Computed values

Crystal; Space group; System; experimental value; Theory; Remark; Result
gamma-MoC; -; +1.8% shear deformation between [0001] and [11-20]; -; DFT (PBEsol); -; "electronic DOS in a window of about ±0.2 eV centered on the Fermi energy 0.214 states/eV per atom; mean Fermi velocity ⟨vF⟩ 5.663 10⁵ m/s; energy relative to the unstrained structure 2.859 meV per atom; shear stress 5.001 GPa"
Sr2SnO4; P42/ncm; +1.2% biaxial strain in the (001) plane; unstrained Sr2SnO4 (Cmce): optical gap 4.6 eV (roughly, at an unstated temperature, by optical absorption); hybrid DFT (HSE06); -; computed energy band gap 4.4 eV
triclinic Ta3WB4; #2; -; -; MACE-MPA-0 (machine-learned potential); -; "polycrystalline shear modulus in the Voigt-Reuss-Hill approximation 206.7 GPa; Young's modulus (Voigt–Reuss–Hill average) 520.9 GPa; highest zone-center phonon frequency of the computed cell 625.0 cm^-1; total energy with respect to the Cm-ordered phase 1.442 meV per atom; Poisson's ratio from the Hill-averaged bulk and shear moduli 0.260; longitudinal acoustic velocity (polycrystalline average) 6.661 km/s"
tetragonal La2TiZnAs2O2; #115; +1.5% strain applied along the [100] axis; -; AM05; -; electronic DOS in a window of about ±0.2 eV centered on the Fermi energy 0.557 states/eV per atom
orthorhombic Ti2As; #62; -; -; MS0; -; ΔHf -0.9 eV/atom
monoclinic C12H6N2O2S2; #14; -; -; r²SCAN+D3(BJ); -; computed energy band gap 1.1 eV
InAlAsSb; P21/m; on the lattice of InAlPSb; -; DFT (r2SCAN); -; electronic DOS in a window of about ±0.2 eV centered on the Fermi energy 0.303 states/eV per atom
tetragonal Ga2TeS; #123; -; -; DFT (PBEsol); -; mean atomic volume 21 Å³ per atom
tetragonal MnPdGa2; #123; -; -; MS-B86bl; not the ground state; "electronic DOS in a window of about ±0.2 eV centered on the Fermi energy 0.362 states/eV per atom; mean Fermi velocity ⟨vF⟩ 4.964 10⁵ m/s; spin polarisation in the vicinity of the Fermi level -28.22 %; largest local magnetic moment (spin contribution) 2.457 μ_B"
tetragonal LuPd5Al4; #123; -; -; DFT (LDA); doubtful; electronic DOS in a window of about ±0.2 eV centered on the Fermi energy 0.387 states/eV per atom
rhombohedral NbV2C2; #166; using the HfV2C2 cell parameters; -; BEEF-vdW; -; electronic DOS in a window of about ±0.2 eV centered on the Fermi energy 0.599 states/eV per atom
orthorhombic MgP2; #64; -; -; LAK; -; directionally averaged hole effective mass (harmonic mean) 0.806 m₀
BaCaSnBiO6; F-43m; at 3 GPa; -; OFR2; -; mean atomic volume 15 Å³ per atom
tetragonal Mg2SnTe4; #121; -; -; DFT (PBEsol); -; bulk modulus B 20 GPa
orthorhombic Rh5PtAl6; #65; -; -; DFT (r2SCAN); -; "electronic DOS in a window of about ±0.4 eV centered on the Fermi energy 0.305 states/eV per atom; polycrystalline shear modulus in the Voigt-Reuss-Hill approximation 97.58 GPa; Young's modulus (Voigt–Reuss–Hill average) 253.8 GPa; Poisson's ratio from the Hill-averaged bulk and shear moduli 0.300; longitudinal acoustic velocity (polycrystalline average) 6.168 km/s; polycrystalline transverse sound velocity 3.295 km/s"
rhombohedral Mg2Cd2S3Te; #160; -; -; DFT (r2SCAN); -; lowest Γ-point phonon frequency excluding acoustic modes (imaginary reported as negative) 33.55 cm^-1
monoclinic CsKLiSb; #11; -; -; DFT (r2SCAN); -; Debye temperature from elastic constants 145.3 K
rhombohedral Cd7BeSeTe7; #160; -; -; SevenNet-0 (machine-learned potential); -; bulk modulus B 35 GPa
cubic La3Cu3Sb4; #220; biaxially strained by -0.75% in the (110) plane; -; DFT (PBEsol); -; "median energy of optical transitions 2.093 eV; energy relative to the unstrained structure 1.454 meV per atom; mean in-plane stress (negative in compression) -1.317 GPa"
hexagonal Sc3RuIr2Al3; #189; -1.2% strain applied along the [0001] axis; -; LAK; doubtful; electronic DOS in a window of about ±0.2 eV centered on the Fermi energy 0.729 states/eV per atom
monoclinic Rb2TlTb3S6; #12; under an applied pressure of 0.5 GPa; -; HISS; doubtful: the k-points may have missed a band edge, or a crossing of bands; computed energy band gap 3.3 eV
orthorhombic SrV10O15; #64; -; -; DFT (PBEsol); without LO-TO splitting; top zone-centre optical mode 743 cm^-1
In2AlBSb4; Amm2; -; -; PET-MAD-S 1.6 (machine-learned potential); -; mean atomic volume 29 Å³ per atom
tetragonal HfTi4N5; #139; -; -; hybrid DFT (HSE06); -; mean atomic volume 10 Å³ per atom
tetragonal TiFePd2; #139; -; -; DFT (r2SCAN); doubtful; "ρ 9.160 g/cm3; average nearest-neighbour interatomic distance 2.724 angstrom; length of lattice vector a 3.867 angstrom; unit-cell edge length c 7.675 angstrom; mean distance between the palladium site and the 12 closest atoms 2.727 angstrom"
monoclinic CrPd2O6; #12; AFM, alternating (010) planes; -; r²SCAN+rVV10; -; magnetization M 0.0 μB per atom
orthorhombic Ba4BiI5; #71; +2.25% shear deformation between [010] and [001]; -; DFT (PBEsol); -; computed energy band gap 1.1 eV
Pb2CdSnTe4; Fmmm; -; -; BEEF-vdW; -; computed energy band gap 0.0 eV
rhombohedral LiAlS2; #160; -; -; hybrid DFT (HSE06); -; "computed minimum direct band gap 3.874 eV; median energy of optical transitions 8.091 eV"
hexagonal InB3N2As2; #187; -; -; vdW-DF3-opt1; -; mean atomic volume 17 Å³ per atom
tetragonal Hf2VW3; #123; -; -; mBEEF; -; electronic DOS in a window of about ±0.2 eV centered on the Fermi energy 1.316 states/eV per atom
K3TeO3F3; R3; -; -; DFT (r2SCAN); -; "elastic modulus C33 42.01 GPa; elastic modulus C44 20.76 GPa; Poisson's ratio from the Hill-averaged bulk and shear moduli 0.303; longitudinal acoustic velocity (polycrystalline average) 4.235 km/s; polycrystalline transverse sound velocity 2.252 km/s; Debye temperature from elastic constants 291.0 K"